{"formula": "NbGeAs", "sg": "I4mm", "xc": "r2SCAN+SOC", "density of states within about 0.2 eV of the Fermi level [states/eV per atom]": 0.431, "mean Fermi velocity [10⁵ m/s]": 6.245}
{"formula": "VPb2Br6", "sg": "C2/m", "xc": "r2SCAN+rVV10", "mean distance from the Br site to its 3 nearest neighbours [Å]": 2.941}
{"formula": "hexagonal zinc telluride", "sg": "P63mc", "xc": "PBEsol", "volume [Å³ per atom]": 28, "lab value": "volume = 27.59 Å³/atom (diffraction)"}
{"formula": "Pd3In", "sg": "Pm-3m", "case": "+1.6% uniaxial strain along [110], other dimensions held", "xc": "SevenNet-0 (machine-learned potential)", "energy relative to the unstrained cell [meV/atom]": 2.427, "uniaxial stress, positive in tension [GPa]": 2.857}
{"formula": "HfRuIrAl", "sg": "F-43m", "xc": "PBEsol", "bulk modulus [GPa]": 234}
{"formula": "Zn2InGa3O8", "sg": "R-3m", "xc": "PBEsol", "mean electron mass [electron masses]": 0.22}
{"formula": "Y2In", "sg": "P63/mmc", "case": "+1.2% uniaxial strain along [1-100]", "xc": "HSE06", "density of states within about 0.2 eV of the Fermi level [states/eV per atom]": 1.046, "energy relative to the unstrained cell [meV/atom]": 0.556, "uniaxial stress, positive in tension [GPa]": 0.542}
{"formula": "FeCo5", "sg": "P-62m", "xc": "HSE06", "remark": "doubtful: the cell isn't fully relaxed", "net moment [μB per atom]": 2.2}
{"formula": "ordered Mg0.25Cd0.5Zn0.25O", "sg": "P3m1", "xc": "r2SCAN", "mean electron mass [electron masses]": 0.17}
{"formula": "BaAl2O4", "sg": "P6322", "case": "+1.5% uniaxial strain along [1-100], other dimensions held", "xc": "PBEsol", "remark": "without LO-TO splitting", "top optical phonon [cm⁻¹]": 954}
{"formula": "D0c Pt3Al", "xc": "PBEsol", "energy of formation [eV per atom]": -0.7, "lab value": "Pt3Al (P4/mbm): formation enthalpy = -280 kJ/mol (quoted from the de Boer 1988 and Pretorius 1991 compilations)"}
{"formula": "HgIn2SnI4", "sg": "C2/m", "xc": "PBEsol", "energy of formation [eV per atom]": -0.5}
{"formula": "Sr3Ca3SiS8", "sg": "R-3m", "xc": "SevenNet-0 (machine-learned potential)", "bulk modulus [GPa]": 53}
{"formula": "stannite Cu2HgSiTe4", "xc": "r2SCAN", "lowest optical phonon at the zone centre (negative if imaginary) [cm⁻¹]": 36.21}
{"formula": "LaAg2Al2", "sg": "I4/mmm", "case": "under an applied pressure of 3 GPa", "xc": "AM05", "density of states within about 0.2 eV of the Fermi level [states/eV per atom]": 0.625}
{"formula": "VTi3", "sg": "Fm-3m", "xc": "PBEsol", "remark": "doubtful", "energy of formation [eV per atom]": 0.1}
{"formula": "Ti3Cu4", "sg": "I4/mmm", "xc": "HISS", "net moment [μB per atom]": 0.1}
{"formula": "CaAgCuSi2", "sg": "I-4m2", "xc": "PBEsol", "bulk modulus [GPa]": 96}
{"formula": "ordered Cd0.2Hg0.8Se0.8Te0.2", "sg": "I-4m2", "xc": "Stillinger-Weber (force field)", "volume [Å³ per atom]": 29}
{"formula": "Cd4Zn3S5Te2", "sg": "R3m", "case": "under an applied pressure of 3 GPa", "xc": "Stillinger-Weber (force field)", "lowest optical phonon at the zone centre (negative if imaginary) [cm⁻¹]": 31.85}
{"formula": "Co3NiAl8", "sg": "Pm-3m", "xc": "r2SCAN", "energy of formation [eV per atom]": -0.3}
{"formula": "NaAlSe2O8", "sg": "C2/m", "xc": "PBEsol", "volume [Å³ per atom]": 13}
{"formula": "NiPdSn", "sg": "I4/mmm", "xc": "PBEsol", "volume [Å³ per atom]": 16}
{"formula": "MgPtPd2", "sg": "P4/mmm", "xc": "HSE06", "density of states within about 0.2 eV of the Fermi level [states/eV per atom]": 0.628, "mean Fermi velocity [10⁵ m/s]": 5.027}
{"formula": "Ta3In", "sg": "P4/mmm", "case": "biaxial ε∥ = -2.4%, (100) plane", "xc": "r2SCAN", "density of states within about 0.2 eV of the Fermi level [states/eV per atom]": 0.583, "mean Fermi velocity [10⁵ m/s]": 3.825, "energy relative to the unstrained cell [meV/atom]": 14.97, "mean in-plane stress, positive in tension [GPa]": -5.252}
{"formula": "La2MnSn", "sg": "R3m", "xc": "HSE06", "remark": "not the ground state", "net moment [μB per atom]": 0.8}
{"formula": "RhPt3", "sg": "I4/mmm", "xc": "HSE06", "density of states within about 0.2 eV of the Fermi level [states/eV per atom]": 1.292, "mean Fermi velocity [10⁵ m/s]": 4.000}
{"formula": "PbO2", "sg": "C2/m", "case": "+2% uniaxial strain along [010]", "xc": "r2SCAN", "lattice constant a [Å]": 15.50, "lattice constant b [Å]": 3.464, "lattice constant c [Å]": 4.951, "density [g/cm³]": 8.999, "mean distance to the nearest neighbour [Å]": 2.153, "shortest distance from Pb to its first shell of neighbours [Å]": 2.135, "lab value": "unstrained PbO2 (P42/mnm): density = 9.3 g/cm³ (specific gravity)"}
{"formula": "Nb3Au2", "sg": "I4/mmm", "case": "+1.5% uniaxial deformation along [100]", "xc": "PBEsol", "remark": "without LO-TO splitting", "top optical phonon [cm⁻¹]": 247}
{"formula": "ordered K0.5Li0.5CuBr2", "sg": "I222", "case": "+1% uniaxial deformation along [010]", "xc": "PBEsol+D3", "computed smallest direct gap [eV]": 2.718}
{"formula": "CsAgAu2Se2", "sg": "C2/m", "xc": "HSE06", "computed smallest direct gap [eV]": 2.704}
{"formula": "RbMgAgTe2", "sg": "I-4m2", "xc": "PET-OMAD-S+D3(BJ) (machine-learned potential)", "shear modulus (Hill average) [GPa]": 15.04, "Young's modulus (Hill average) [GPa]": 38.58, "elastic constant C11 [GPa]": 59.35, "elastic constant C12 [GPa]": 13.44, "elastic constant C13 [GPa]": 18.15, "elastic constant C33 [GPa]": 48.15}